AgScS₂ (Pnma); r2SCANh; calculated band gap: 2.24 eV
LaTiO2N (Ima2); HSE06; calculated band gap: 2.98 eV
GaSnSbO₆ (P4₂nm); r2SCAN; calculated band gap: 1.92 eV
PbPt₂O₆ (Pbcn); r2SCAN; calculated band gap: 0.59 eV
InGa₂N₃ (Imm2), start: HSE06; GW (G0W0@HSE06); calculated band gap: 2.34 eV
MgMnMo₃O₈ (P6₃mc); HSE06; calculated band gap: 2.60 eV
YInS₂ (R-3m); r2SCAN; calculated band gap: 1.28 eV
CsSc₂TaO₆ (R-3); DD-RSH-CAM with spin-orbit coupling; calculated band gap: 8.09 eV
LiMgGa2 (P42/mnm); r2SCAN; calculated band gap: 0.00 eV
Na2SnCl4 (Fmm2); G0W0 with spin-orbit coupling; calculated band gap: 3.86 eV
ZnIn3As3Te (R3m); G0W0 with spin-orbit coupling; calculated band gap: 0.62 eV
K₁₀Zn₄Ge₄Se₃S₁₄ (R3m); HSE06; calculated band gap: 2.95 eV
Na₅Ge₂Se₅ (P-1); HSE06; calculated band gap: 2.14 eV
CaV₂O₄ (C222₁); r2SCAN+U; calculated band gap: 1.40 eV; vs experimental value: CaV2O4 (calcium ferrite type, Pnma): optical gap 0.07 eV (polycrystal, optical conductivity)
InTe (Fm-3m); PBEsol; calculated band gap: 0.00 eV; vs experimental value: InTe (I4/mcm): band gap 0.22 eV (polycrystal, optical absorption)
La₄NiI₃ (P-6m2); r2SCAN; calculated band gap: 0.00 eV
Ba3SbN (P63/mmc); r2SCAN; calculated band gap: 0.81 eV
In₂Ti₂O₇ (Fd-3m); HSE06; calculated band gap: 2.06 eV
MgB₂N₂ (R-3m); HSE06; calculated band gap: 3.04 eV
Ba₃SnS (Pnma); HSEsol; calculated band gap: 1.05 eV
SrCuTeF (P4/nmm); HSE06; calculated band gap: 2.52 eV
ZnBeO₂ (Pna2₁); HSE06; calculated band gap: 4.79 eV
NbSbO₅ (Imma); HSE06; calculated band gap: 3.52 eV
CsSrAsO₃ (P2₁3); DD-r2SCANH with spin-orbit coupling; calculated band gap: 6.67 eV
Sc(C₂H₃O₃N₂)(OH)F (P2₁), start: r²SCAN; GW (G0W0@r2SCAN); calculated band gap: 8.10 eV
BiAl₂Se₄ (P4/nnc); HSE06; calculated band gap: 3.02 eV
RuWN₂ (P6₃/mmc); HSE06; calculated band gap: 0.00 eV
Rb₂PbZnS₄ (I-42m); r2SCAN; calculated band gap: 1.61 eV
gamma-TeO₂; HSE06; calculated band gap: 4.25 eV; vs experimental value: TeO2 (amorphous): optical gap 3.37 eV
Na2PdH4 (Cmce); HSE06; calculated band gap: 0.99 eV
Ni₃Ge₂ (Cmcm); r2SCAN; calculated band gap: 0.00 eV
La₈LuSc₅Al₂O₂₄ (P-1); DD-RSH-CAM with spin-orbit coupling; calculated band gap: 7.18 eV